DFT results

We ran vdW-DF-C09 on MnSbS3 (R-3, #148) (-0.8% biaxial strain parallel to (0001)) and found that its largest local magnetic moment (spin contribution) is 2.571 μB.

We ran rigid-ion Morse (force field) on Ba2ZrSnO6 (P4/mmm, #123) (+3% biaxial strain parallel to (100)) and found that its total energy per atom referenced to zero strain is 26.11 meV/atom and its average in-plane normal stress (+ tensile, − compressive) is 9.003 GPa.

When zirconium diselenide (P-3m1, #164) is calculated with optB88-vdW, the bulk modulus is 40 GPa.

When TiRuIr2O8 (Pmmm, #47) is calculated with LAK, the theoretical band gap is 0.0 eV.

When ThCr2Si2-type YIr2Si2 (at 9 GPa) is calculated with LDA, the lattice parameter a is 3.962 angstrom, the lattice parameter c is 9.689 angstrom, the D_calc is 11.56 g/cm3, the average nearest-neighbour interatomic distance is 2.474 angstrom and the relative volume change is -4.030 %. Measurements on YIr2Si2 (ThCr2Si2-type (low-temperature polymorph), I4/mmm) at ambient pressure find a = 4.048 Å (300 K, powder XRD).

When Ni3Au3Sn2 (Pm) is calculated with PBEsol, the atomic volume is 15 Å³ per atom.

We ran PET-OMAD-S (machine-learned potential) on Al2NP (P3m1, #156) and found that its bulk modulus is 112 GPa.

We ran HSE06@PBE on cubic sodium magnesium fluoride and found that its theoretical min. direct gap is 8.680 eV.

We ran PET-OMat-S (machine-learned potential) on Zn2SiO4 (Fd-3m) and found that its atomic volume is 10 Å³ per atom. Measurements on Zn2SiO4 (R-3) find a volume of 12.52 Å³/atom (diffraction).

When NbTi4N5 (R-3m) is calculated with GFN1-xTB (tight binding), the atomic volume is 9 Å³ per atom.

When CdCrMnO4 (C2/c) (+1.8% shear strain between [100] and [010]) is calculated with AM05, the net magnetization is 0.0 Bohr magnetons per atom.

We ran MACE-MPA-0 (machine-learned potential) on Ge2Sn4S3Se3 (P2/m, #10) and found that its formation energy is -0.3 eV per atom.

When InGa2Al2Sb5 (Cm) is calculated with revTPSS, the atomic volume is 30 Å³ per atom.

We ran rev-vdW-DF2 on WSTe (P-3m1, #164) and found that its atomic volume is 21 Å³ per atom.

When fcc iridium is calculated with PBE, the atomic volume is 15 Å³ per atom. As measured, Ir (Fm-3m) has a volume of 14.15 Å³/atom (diffraction).

When MoSeTe (P63mc, #186) is calculated with rev-vdW-DF2, the lattice parameter a is 3.425 angstrom, the lattice parameter c is 13.53 angstrom, the D_calc is 7.309 g/cm3, the average nearest-neighbour interatomic distance is 2.612 angstrom, the d_min(Se–first shell) is 2.552 angstrom and the longest Se–X distance (X = first-shell neighbor) is 2.552 angstrom.